Calculated properties

Crystal  Space group  Case  Functional  Mean atomic volume [Å3/atom]  lab value
SrLa2Ti3O10  Cmcm  -  r2SCAN meta-GGA  12.9  -
NaZnNi3O5  P-1  -  r2SCAN meta-GGA  9.6  -
ordered Sn0.5Ge0.5Te  P4/mmm  -  r2SCAN meta-GGA  29.5  -
ordered RbI1.5Br0.5  Cmcm  -  r²SCAN+rVV10  45.9  -
elpasolite K2NaCrF6  -  -  r²SCAN+U  14.0  volume 14.17 Å³/atom (293 K, diffraction)
RbNbSe2  P6_3/mmc  -  HSE06 hybrid DFT  23.7  -
niobium oxide phosphate  Cc  -  r2SCAN meta-GGA  12.9  NbO(PO4) (P4/n): volume 11.97 Å³/atom (diffraction)
full-Heusler Ba2AuSb  -  -  HSE06 hybrid DFT  35.5  -
Tl3SbS3  R3m  -  r2SCAN meta-GGA  29.0  -
KVOF4  Pna21  -  r2SCAN meta-GGA  15.4  KVOF4 (P21/c): volume 14.67 Å³/atom (diffraction)
LiAlGe  F-43m  -  r2SCAN meta-GGA  17.7  volume 17.81 Å³/atom (293 K, diffraction)
ScTaGeH  I4/mmm  -  DFT (PBEsol)  14.0  -
Th2Sn  P63/mmc  -  r2SCAN meta-GGA  30.1  -
Li2CuTaO4  P2_1/c  -  r2SCAN meta-GGA  10.5  -
NH3F  R-3m  -  r²SCAN+rVV10  7.9  -
K3NbS4  I-43m  -  r²SCAN+D3  28.1  -
Yb2PdAg2Zn4  P1  -  r2SCAN meta-GGA  17.8  -
KBa7  Im-3m  -  r2SCAN meta-GGA  66.4  -
RuIrBeO  P3m1  -  r2SCAN meta-GGA  10.5  -
ThBeGa2B  I4mm  -  r2SCAN meta-GGA  15.3  -
ordered In0.5Al0.5Se  I4/mcm  -  r²SCAN+rVV10  25.3  -
Li2HgBr2  I4/mmm  -  r²SCAN+rVV10  23.9  -
La2NiBi4  Amm2  treated as non-magnetic  r²SCAN+rVV10  28.7  -
TiAlB4  Immm  -  r2SCAN meta-GGA  8.5  -
SrHg2F6  I4/mmm  -  r2SCAN meta-GGA  14.9  -
PtAs2  Pa-3  -  r2SCAN meta-GGA  18.1  volume 17.71 Å³/atom (diffraction)
zinc carbodiimide  P3_121  -  r2SCAN meta-GGA  13.2  ZnCN2 (I-42d): volume 13.16 Å³/atom (293 K, diffraction)
CsY(TeO3)2  P2_1/c  -  r2SCAN meta-GGA  19.4  -
Li2NiRu3Si2  R-3m  -  r2SCAN meta-GGA  11.9  -
La2CoCuI  Amm2  -  r2SCAN meta-GGA  26.9  -
PrZr3F15  R3m  -  r2SCAN meta-GGA  14.3  volume 14.09 Å³/atom (293 K, diffraction)
Rb2CdTiSe4  Fddd  -  r2SCAN meta-GGA  33.5  -